First-principles data

hexagonal Ge3P4 (P63/m, hexagonal)
functional: DFT-PBEsol
volume: 23 Å³/atom

GeSi3C3Sn (P3m1), at 4.5 GPa
functional: rev-vdW-DF2
lattice constant a: 3.062 Å
lattice constant c: 13.36 Å
density: 4.767 g/cm³
mean distance to the nearest neighbour: 1.992 Å
shortest distance from Ge to its first shell of neighbours: 2.468 Å
longest distance from Ge to its first shell of neighbours: 2.468 Å

cubic BaZrO3 (Pm-3m), +2.4% biaxial strain in the (110) plane
functional: TASK
theoretical smallest direct gap: 4.278 eV
lab value: unstrained BaZrO3 (cubic perovskite, Pm-3m): smallest direct gap = 4.89 eV (UV-visible transmittance)

monoclinic PtPdIn2 (C2/m, monoclinic)
functional: DFT-PBE
density of states within about 0.2 eV of the Fermi level: 0.370 states/eV per atom
mean Fermi velocity: 7.961 10⁵ m/s

rhombohedral TiBiO3 (R-3, rhombohedral)
functional: PBE+D3(BJ)
shear modulus (Hill average): 25.58 GPa
Young's modulus (Hill average): 60.42 GPa
elastic constant C11: 78.87 GPa
elastic constant C12: 32.83 GPa
elastic constant C13: 3.14 GPa

BaPbN2C2S2Cl2 (Pm)
functional: DFT (LDA)
theoretical band gap: 2.7 eV

monoclinic ordered Bi2Se0.5Te2.5 (Cm, monoclinic), pressure: 4 GPa
functional: r²SCAN+D3(BJ)
remark: doubtful: two programs disagree under rev-vdW-DF2
lattice constant c: 9.461 Å

monoclinic YNb (Cm, monoclinic), -3% [100] uniaxial strain, lateral dimensions fixed
functional: DFT-PBE
density of states within about 0.2 eV of the Fermi level: 1.263 states/eV per atom
energy relative to the unstrained cell: 7.976 meV/atom
uniaxial stress, positive in tension: -3.448 GPa

anatase-type ZrO2 (I41/amd), -3% biaxial strain in the (110) plane, other dimensions held
functional: DFT-PBEsol
mean distance to the nearest neighbour: 2.027 Å
shortest distance from O to its first shell of neighbours: 2.027 Å
longest distance from O to its first shell of neighbours: 2.111 Å

MnFeSe2 (P-4m2), -1.2% biaxial strain in the (001) plane
functional: DFT-r2SCAN
net moment: 1.0 μB/atom

rhombohedral Ni3Cu3Sn2 (R-3m, rhombohedral)
functional: DFT-PBE
volume: 14 Å³/atom

trigonal HgZn2S2Se (P3m1, trigonal)
functional: DFT-PBEsol
mean electron mass: 0.07 m_e

tetragonal Ca3Mn4Pb4 (I-42m, tetragonal)
functional: DFT-PBE
net moment: 0.0 μB/atom

rhombohedral ordered CuIn0.5Al0.5O2 (R-3m, rhombohedral), uniaxially strained by +1% along [0001]
functional: DFT-PBEsol
remark: doubtful
mean transverse strain: -0.393 %

Ga4Te2SeS (P3m1)
functional: HSE06@PBE
theoretical smallest direct gap: 0.900 eV

cubic Be4CuAl (F-43m, cubic), under biaxial strain of -4.5% in the (110) plane, other dimensions fixed
functional: vdW-DF2
density of states within about 0.2 eV of the Fermi level: 0.130 states/eV per atom

orthorhombic CaFe2O4 (Cmcm, orthorhombic), +2% [001] uniaxial strain, lateral dimensions fixed
functional: DFT-PBEsol
theoretical band gap: 0.0 eV
lab value: unstrained CaFe2O4 (Pnma): band gap = 1.92 eV (powder, diffuse reflectance)

monoclinic Ta2Ru2IrCo3 (C2/m, monoclinic), +0.75% (001) biaxial strain
functional: PET-MAD-S 1.6 (machine-learned potential)
volume: 14 Å³/atom

ZrSiO4 (P-3m1)
functional: MACE-MPA-0 (machine-learned potential)
volume: 23 Å³/atom
lab value: ZrSiO4 (I41/amd): volume = 10.99 Å³/atom (diffraction)

monoclinic In2GaB3N6 (Cm, monoclinic)
functional: DFT-PBEsol
volume: 10 Å³/atom

MoSeO4 (P2/m), at 7.5 GPa
functional: DFT-PBEsol
remark: doubtful
largest spin moment on one atom: 0.951 μB

wurtzite ZnSe (P63mc)
functional: GW (G0W0 from PBE)
theoretical band gap: 2.4 eV
lab value: band gap = 2.8 eV (wurtzite, 0 K, direct)

hexagonal ordered InGa0.5Al0.5S3 (P-6m2, hexagonal), pressure: 2 GPa
functional: DFT-PBEsol
lattice constant a: 3.917 Å
lattice constant c: 15.19 Å
density: 4.268 g/cm³
mean distance to the nearest neighbour: 2.410 Å
shortest distance from Ga to its first shell of neighbours: 2.262 Å
longest distance from Ga to its first shell of neighbours: 2.477 Å

orthorhombic In3PAsSb (Imm2, orthorhombic)
functional: DFT-r2SCAN
elastic Debye temperature: 241.8 K